Simulation summary

hybrid DFT (HSE06) predicts that the (001) surface of SrAgCrTe3 (P21/m) (9.4 Å film) has a largest spin moment on one atom of 3.714 μB.
DFT (PBEsol) predicts that KAgRuCl<sub>6</sub> (P312, No. 149) has a largest spin moment on one atom of 1.118 μB.
DFT (r2SCAN) predicts that P<sub>Se</sub> in MnHgC<sub>4</sub>N<sub>4</sub>Se<sub>4</sub> (P1, No. 1) (1/8 substitution) has a largest spin moment on one atom of 4.117 μB.
DFT (r2SCAN) gives Ba<sub>3</sub>Ti<sub>2</sub>MnO<sub>9</sub> (P-3m1, No. 164) a largest spin moment on one atom of 2.627 μB.
SCAN+rVV10 predicts that the NaMoF<sub>6</sub>(001) surface (Fm-3m, No. 225) (8.3 Å thin film) has a largest spin moment on one atom of 0.842 μB.
PBEsol+SOC gives the (100) surface of UNCl (P4/nmm) (3.8 Å film) a largest spin moment on one atom of 1.602 μB and a largest orbital moment on one atom, in size of 2.641 μB.
DFT (PBEsol) predicts that As<sub>Te</sub> in Na<sub>5</sub>CuO<sub>2</sub>Te (P4/mmm, No. 123) (1/4 substitution) (remark: doubtful) has a largest spin moment on one atom of 0.203 μB.
HSE06+D3 predicts that a nanosheet of V<sub>2</sub>CdBr<sub>6</sub> (C2/m, No. 12) (2-layer-thick film) (remark: not the ground state) has a largest spin moment on one atom of 2.689 μB.
hybrid DFT (HSE06) predicts that Ca<sub>2</sub>CuFeO<sub>3</sub>Se (P4/nmm, No. 129) has a largest spin moment on one atom of 4.035 μB. In the lab, Ca2CuFeO3Se (P-42m) shows an ordered moment of 4.02 μB (for Fe, 8 K, neutron powder diffraction).
LDA+U predicts that KCeSiS4 (P21/m) has a largest spin moment on one atom of 0.994 μB.
DFT (PBEsol) gives the iron(II) diphosphate(010) surface (P2<sub>1</sub>/c, No. 14) (14.7 Å thin film) a largest spin moment on one atom of 3.478 μB.
DFT (r2SCAN) predicts that orthorhombic barium vanadium trisulfide (remark: doubtful: this method may have relaxed the cell to another structure than the given one) has a largest spin moment on one atom of 0.968 μB.
DFT (PBEsol) gives the (100) surface of CsGdTe4 (P4/nbm) (6.8 Å film) a largest spin moment on one atom of 6.969 μB.
HISS gives the Cs<sub>2</sub>RbFeF<sub>6</sub>(110) surface (Fm-3m, No. 225) (9.7 Å thin film) a largest spin moment on one atom of 4.325 μB.
hybrid DFT (HSE06) predicts that the (11-20) surface of RuTlF6 (R-3m) (11.5 Å film) has a largest spin moment on one atom of 2.272 μB.
PBEsol+U gives LiMgFeO<sub>3</sub> (C2, No. 5) a largest spin moment on one atom of 4.305 μB.
DFT (r2SCAN) gives cupric selenate (C2/c, No. 15) a largest spin moment on one atom of 0.697 μB. Measurements on CuSeO4 (Pnma) find an ordered moment of 0.9 μB (for Cu, 7.2 K).
DFT (r2SCAN) predicts that VNbO<sub>4</sub> (Pmma, No. 51) has a largest spin moment on one atom of 1.398 μB.
TASK predicts that V<sub>Bi</sub><sup>0</sup> in potassium bismuth disulfide (P-3m1, No. 164) (36-atom supercell) has a largest spin moment on one atom of 0.116 μB.
v2-sregTM predicts that LiSmTe2 (R-3m) has a largest spin moment on one atom of 5.179 μB.
DFT (PBEsol) gives the SrFeO<sub>6</sub>I(11-20) surface (P312, No. 149) (5.2 Å thin film) (remark: not the ground state; doubtful: two programs disagree under PBEsol) a largest spin moment on one atom of 0.638 μB.
DFT (r2SCAN) gives MgCoCrS4 (Imma) a largest spin moment on one atom of 2.735 μB.
DFT (r2SCAN) gives the BaIrGeO<sub>6</sub>(11-20) surface (P312, No. 149) (10.2 Å thin film) (remark: not the ground state; doubtful: differences from other cells or methods may come from unequal k-meshes, smearings or other settings) a largest spin moment on one atom of 1.257 μB.
DFT (r2SCAN) predicts that a nanosheet of CdMn<sub>2</sub>Br<sub>6</sub> has a largest spin moment on one atom of 4.624 μB.
DFT (PBEsol) predicts that Ta<sub>Hf</sub> in HfGaF<sub>5</sub> (C2/c, No. 15) (1/4 substitution) (remark: doubtful: differences from other cells or methods may come from unequal k-meshes, smearings or other settings) has a largest spin moment on one atom of 0.417 μB.
DFT (r2SCAN) gives BaCo<sub>2</sub>P<sub>2</sub>O<sub>8</sub> (P-3, No. 147) a largest spin moment on one atom of 2.540 μB.
DFT (r2SCAN) gives Ru<sub>Fe</sub> in Sr<sub>3</sub>HfFe<sub>2</sub>O<sub>9</sub> (P-3m1, No. 164) (1/6 substitution) (remark: doubtful: the cells may differ in a second way, such as a distortion that only some of them made, so their differences needn't come from the stated change) a largest spin moment on one atom of 3.748 μB.
DFT (r2SCAN) gives dicesium manganese tetrachloride (C2/m, No. 12) a largest spin moment on one atom of 4.470 μB. In the lab, Cs2MnCl4 (α (low-temperature, K2NiF4 type), I4/mmm) shows an ordered moment of 4.9 μB (for Mn, 4.2 K, neutron diffraction).
DFT (r2SCAN) predicts that V<sub>P</sub><sup>0</sup> in indium orthophosphate (I-4, No. 82) (30-atom supercell) has a largest spin moment on one atom of 0.423 μB.
hybrid DFT (HSE06) predicts that cupric molybdate (C2/c, No. 15) has a largest spin moment on one atom of 0.736 μB.
PBEsol+SOC gives D03 Mg<sub>3</sub>Pr a largest spin moment on one atom of 2.055 μB and a largest orbital moment on one atom, in size of 1.715 μB.
mBJ predicts that spinel cadmium thiochromite has a largest spin moment on one atom of 2.843 μB. Measurements on CdCr2S4 (Fd-3m) find an ordered moment of 3 μB (normal cubic spinel, single crystal, for Cr, 2 K, SQUID magnetometry).